DFT results

Task: estimate the DFT-PBEsol result for ordered Sn0.5Si0.5O2 in Cmmm, no. 65 (+2.4% biaxial strain parallel to (010), zero out-of-plane strain).
Answer: average nearest-neighbour interatomic distance 1.883 Å, shortest bond length from O to its first coordination sphere 1.816 Å and longest O–neighbour distance in the first coordination sphere 2.279 Å

Task: estimate the DFT-PBEsol result for InGa3AlAs5 in C2 (C2 order with 50% unlike pairs).
Answer: directionally averaged hole effective mass (harmonic mean) 0.077 m_e and energy relative to the Imm2 ordering with 40% unlike pairs -1.080 meV atom⁻¹

Experimentally, SnS (Pnma) has a formation enthalpy of -24 kcal/mol (298 K).
Q: What does rev-vdW-DF2 give for β-stannous sulfide?
A: The heat of formation is -0.6 eV/atom.

Q: What does DFT-PBEsol give for ordered GaP0.5As0.5 in P3m1, no. 156 (under +3% shear between [11-20] and [1-100])?
A: The electron effective mass is 0.15 m_e.

Q: What does DFT-PBE give for ordered Ga0.2Al0.8P in R3m, no. 160?
A: The electron effective mass is 0.35 m_e.

Q: What does DFT-r2SCAN give for ordered ZrW0.5Mo0.5N2 in Cm, no. 8 (biaxially strained by -1% in the (001) plane)?
A: The atomic volume is 11 A^3/atom.

As measured, unstrained Mo0.5W0.5S2 (alloy, P63/mmc) has a band gap of 1.4 eV (photoluminescence at ambient conditions).
Q: What does DFT (LDA) give for ordered Mo0.5W0.5S2 in P-6m2, no. 187 (biaxially strained by +1.6% in the (0001) plane)?
A: The computed E_gap is 0.6 eV.

Task: estimate the HSE06@PBE result for a sheet of InTe.
Answer: E_vac − E_CBM 3.8 eV

Q: What does SevenNet-l3i5+D3(BJ) (machine-learned potential) give for ordered Na0.5Li0.5AlO2 in C2/m, no. 12?
A: The Hill-averaged shear modulus GH is 95.89 GPa, the Hill-averaged Young's modulus is 235.9 GPa, the Voigt-Reuss-Hill Poisson ratio ν_VRH is 0.230, the longitudinal sound velocity vl (polycrystalline) is 8.866 km s⁻¹, the polycrystalline shear wave velocity is 5.248 km s⁻¹ and the θD from the mean sound velocity is 837.8 K.

Task: estimate the DFT-PBEsol result for Mn2MoO7Si in Cm, no. 8.
Answer: volumetric mass density 4.268 g/cm3, average nearest-neighbour interatomic distance 1.764 Å, length of lattice vector a 6.405 Å, unit-cell parameter b 8.609 Å, unit-cell edge length c 4.985 Å and angle between the a and c axes of the conventional cell 101.7 degrees

Q: What does DFT-PBE give for Ca3Ga2N4 in C2/c, no. 15 (cell parameters taken from Ca3Al2N4)?
A: The average nearest-neighbour interatomic distance is 2.109 Å and the mean bond length between the Ga site and its 4 nearest neighbours is 1.994 Å.

Q: What does AM05 give for Bi2RuFeO6 in R3?
A: The atomic volume is 12 A^3/atom.

Task: estimate the DFT-PBEsol result for ordered Rb0.5K0.5MgF3 in P4/mmm, no. 123.
Answer: atomic volume 13 A^3/atom

Task: estimate the DFT-PBEsol result for Al3NiRu2 in Cmmm, no. 65 (biaxially strained by +0.75% in the (001) plane).
Answer: longest Ru–neighbour distance in the first coordination sphere 3.027 Å and lattice strain perpendicular to the (001) planes -0.545 %

Task: estimate the DFT (LDA) result for Al5In2 in C2/m, no. 12 (biaxially strained by -0.5% in the (100) plane).
Answer: atomic volume 19 A^3/atom

Q: What does PET-MAD-S 1.6 (machine-learned potential) give for ordered AlP0.5As0.5 in P-4m2, no. 115?
A: The Hill-averaged shear modulus GH is 43.64 GPa, the Hill-averaged Young's modulus is 109.2 GPa, the elastic stiffness constant C11 is 139.8 GPa, the elastic stiffness constant C12 is 26.08 GPa, the elastic stiffness constant C13 is 53.89 GPa and the elastic stiffness constant C33 is 111.9 GPa.